At the M06-HF level, BaPtO3 (barium platinate) (space group P6322) shows a calculated band gap of 10.5 eV. According to PBEsol, MoCa2SeO8 (space group I-4) (+5.4% shear strain between [110] and [001]) has an energy relative to the unstrained cell of 4.067 meV/atom and a shear stress of 1.911 GPa. At the MVS level, HfMo2S8 (space group P-3m1) shows a hole mass (harmonic mean over directions) of 1.365 m_e. According to v2-sregTM, CdScMg2 (space group I4/mmm) has a calculated band gap of 0.0 eV. At the LDA level, ordered TiIn0.8Ga0.2 (space group P4/mmm) shows a density of states within about 0.2 eV of the Fermi level of 0.871 states/eV per atom. According to AM05, Au4Pd3Hf2 (space group C2/m) has a density of states within about 0.2 eV of the Fermi level of 0.320 states/eV per atom. According to SevenNet-l3i5 (machine-learned potential), VCr4Se8 (space group P-3m1) has an energy of formation of -0.6 eV per atom. According to MACE-MPA-0 (machine-learned potential), AgCo8 (space group I4/mmm) has a shear modulus (Hill average) of 82.14 GPa, a Young's modulus (Hill average) of 212.1 GPa, an elastic constant C11 of 290.1 GPa, an elastic constant C12 of 85.99 GPa, an elastic constant C13 of 134.0 GPa and an elastic constant C33 of 236.9 GPa. According to PBEsol, AlCo2Mn (space group P4/mmm) has a spin polarisation near the Fermi level of 68.94 %, a largest spin moment on one atom of 2.819 μB and an energy relative to the Fm-3m order of 30.16 meV/atom. At the HSE06 level, ordered Si0.5Sn0.5 (space group P-3m1) (-2% uniaxial strain along [11-20]) shows a lattice constant a of 4.235 Å, a lattice constant c of 13.92 Å, a density of 4.569 g/cm³, a mean distance to the nearest neighbour of 2.519 Å, a shortest distance from Si to its first shell of neighbours of 2.339 Å and a longest distance from Si to its first shell of neighbours of 2.611 Å. At the HISS level, Ga2ScY3Se6 (space group Cm) (+0.8% biaxial strain in the (100) plane) shows a density of states within about 0.4 eV of the Fermi level of 0.388 states/eV per atom, an energy relative to the unstrained cell of 1.080 meV/atom and a mean in-plane stress, positive in tension of 0.878 GPa. According to PBEsol, NaCs2P (space group P63/mmc) has an energy of formation of -0.3 eV per atom. According to r²SCAN, AuNi4Cu4In3 (space group P3m1) (at 3 GPa) has a density of states within about 0.4 eV of the Fermi level of 0.452 states/eV per atom. According to TPSS, SnSO3 (space group P21/m) (on the lattice of PbSO3) has a mean electron mass of 0.62 electron masses. At the HSE06+D3(BJ) level, TaVCTe2 (space group P3m1) (on the lattice of VTaCSe2) shows a calculated band gap of 0.0 eV. According to HSE06, Pb2CaTe3 (space group I4/mmm) has a calculated smallest direct gap of 1.593 eV. At the r²SCAN level, Fe (iron) (space group Fm-3m) (+0.5% uniaxial strain along [111]) (remark: doubtful) shows a largest spin moment on one atom of 2.940 μB, an energy relative to the unstrained cell of 0.456 meV/atom and a uniaxial stress, positive in tension of 0.973 GPa. Experimentally, unstrained Fe (γ (fcc), Fm-3m) has an ordered moment of 0.7 μB (for Fe, approximate, metastable γ-Fe at low temperature). At the r²SCAN+D3(BJ) level, CS14 (space group R-3m) (at 1 GPa) shows a volume of 24 Å³ per atom. When CS14 (R-3m) at ambient pressure is measured, the volume is 25.30 Å³/atom (diffraction). At the MACE-MPA-0 (machine-learned potential) level, Pd12V2TiTa (space group I4/mmm) shows an energy of formation of -0.4 eV per atom. At the PBEsol level, rock salt mercury telluride (space group Fm-3m) (at 1 GPa) shows a density of states within about 0.2 eV of the Fermi level of 0.549 states/eV per atom and a mean Fermi velocity of 9.028 10⁵ m/s. At the HISS level, IrO2 (space group P42/mnm) (+6.75% shear strain between [110] and [001]) shows a density of states within about 0.2 eV of the Fermi level of 0.249 states/eV per atom, an energy relative to the unstrained cell of 16.14 meV/atom and a shear stress of 6.596 GPa. According to PBEsol, CmS2 (space group P21/m) has an energy of formation of -1.7 eV per atom. According to r²SCAN+D3(BJ), ordered WS0.5Se0.5Te (space group P3m1) has a volume of 22 Å³ per atom. At the HSEsol level, Sr2CaMgCl8 (space group Pmmm) (remark: doubtful: it includes the strain energy of another functional's geometry) shows an energy relative to the Immm order of 10.87 meV/atom.